{"compound": "GaBP2", "space_group": "#115", "method": "LAK", "orientationally averaged effective hole mass (harmonic average) [mₑ]": 0.264}
{"compound": "body-centered cubic rubidium", "system": "+0.8% (001) biaxial strain", "expt.": "unstrained Rb (bc cubic, Im-3m): density = 1.53 g/cm³ (293 K)", "method": "DFT (PBEsol)", "remark": "doubtful: the k-mesh, or the interpolation on it, may be too coarse", "density ρ [g cm⁻³]": 1.644, "average distance from each atom to its closest neighbor [Å]": 4.823, "shortest Rb–neighbor distance in the first coordination shell [Å]": 4.823, "longest Rb–X distance (X = first-shell neighbor) [Å]": 4.823, "out-of-plane strain ε⊥ for the (001) orientation [%]": -1.805}
{"compound": "MoTaW2", "space_group": "P4mm", "method": "DFT (PBEsol)", "C13 [GPa]": 183.1, "C33 [GPa]": 478.9, "C44 [GPa]": 116.6, "direction-averaged Drude plasma frequency [eV]": 7.288, "free-carrier plasma energy in the ab plane [eV]": 7.274, "ωp ∥ c [eV]": 7.315}
{"compound": "LiZnP", "space_group": "F-43m", "system": "at 12 GPa", "expt.": "LiZnP (F-43m) at ambient pressure: volume = 16.08 Å³/atom (diffraction)", "method": "DFT (r2SCAN)", "mean atomic volume [Å³ per atom]": 13.6}
{"compound": "ScInYN3", "space_group": "#156", "method": "DFT (PBEsol)", "shear modulus (VRH average) [GPa]": 105.1, "polycrystalline Young's modulus (Hill) [GPa]": 265.2, "C11 [GPa]": 353.7, "C12 [GPa]": 112.4, "C13 [GPa]": 97.67}
{"compound": "cadmium telluride", "expt.": "volume = 34.01 Å³/atom (diffraction)", "method": "PBE+D4", "mean atomic volume [Å³ per atom]": 34.6}
{"compound": "ordered Ge0.75Si0.25", "space_group": "#156", "system": "-3% (0001) biaxial strain", "method": "rSCAN", "mean atomic volume [Å³ per atom]": 21.0}
{"compound": "scheelite-type lead molybdate", "expt.": "volume = 14.88 Å³/atom (diffraction)", "method": "DFT (LDA)", "mean atomic volume [Å³ per atom]": 13.9}
{"compound": "TiNbMoC2", "space_group": "#160", "method": "PET-OMat-S (machine-learned potential)", "enthalpy of formation [eV/atom]": -0.53}
{"compound": "Mg4PbSi", "space_group": "#123", "method": "DFT (PBEsol)", "shear modulus (VRH average) [GPa]": 31.25, "polycrystalline Young's modulus (Hill) [GPa]": 76.84, "frequency of the highest optical mode at Γ in the computed cell [cm^-1]": 309.6, "Mg2Pb–Mg2Si mixing energy (Fm-3m endmembers as reference) [meV/atom]": 23.14, "Hill-averaged Poisson ratio": 0.229, "isotropic aggregate VP [km s⁻¹]": 4.782}
{"compound": "zinc-blende InP", "space_group": "F-43m", "system": "at 2 GPa", "expt.": "InP (zincblende, F-43m) at ambient pressure: band gap = 1.34 eV (300 K)", "method": "B3LYP", "theoretical energy gap [eV]": 1.93}
{"compound": "TaVC2", "space_group": "#164", "method": "DFT (PBEsol)", "DOS within ~0.2 eV of EF [states/eV per atom]": 0.561, "average Fermi velocity [10⁵ m/s]": 3.402, "shear modulus (VRH average) [GPa]": 181.6, "polycrystalline Young's modulus (Hill) [GPa]": 453.6, "C11 [GPa]": 512.4, "C12 [GPa]": 124.0}